Computed values

rhombohedral GaS (R3m); HSE06+D3; volume: 20.8 Å³/atom; vs observed: GaS (P63/mmc): volume = 21.57 Å³/atom (diffraction)
tetragonal TaYGeH (P4/nmm), (001) slab; r²SCAN+rVV10; vacuum work function: 4.07 eV
monoclinic ZrAgCsTe$_3$ (P2$_1$/m); r²SCAN+rVV10; calculated band-gap energy: 0.38 eV
hexagonal Ba$_8$Zn$_7$TcC$_8$O$_{24}$F$_{16}$ (P$\bar{6}$); PBE0; heat of formation: -2.43 eV atom⁻¹
trigonal Re$_2$CrO$_8$ (P$\bar{3}$m1); DFT-r2SCAN; K$_0$: 34 GPa
DyMn2Si2 (I4/mmm), (105) surface; DFT-r2SCAN; specific surface energy: 1.80 J m⁻²
monoclinic Co$_2$Fe$_8$Si (C2/m); DFT-r2SCAN; shear modulus: 82 GPa; elastic modulus: 214 GPa
monoclinic InPt (C2/m), (010) slab; DFT-r2SCAN; specific surface energy: 1.09 J m⁻²
Y2CoAl4Ge2 (I4/mmm); DFT-r2SCAN; density ρ: 4.94 g/cm3; energy above the convex hull of competing phases: -53 meV/atom; atomisation energy per atom: 4.58 eV atom⁻¹; density of states at the Fermi level: 0.20 per eV per atom
hexagonal Sn$_3$Mn$_{10}$Si$_3$ (P$\bar{6}$2m), (10$\bar{1}$2) slab; DFT-r2SCAN; specific surface energy: 0.92 J m⁻²
cubic TlAgY$_2$ (Fm$\bar{3}$m); DFT-r2SCAN; K$_0$: 69 GPa
zabuyelite (Li2CO3) (C2/c); G₀W₀@r²SCAN; calculated minimum direct gap minus fundamental gap from G0W0, excluding exciton binding: 0.15 eV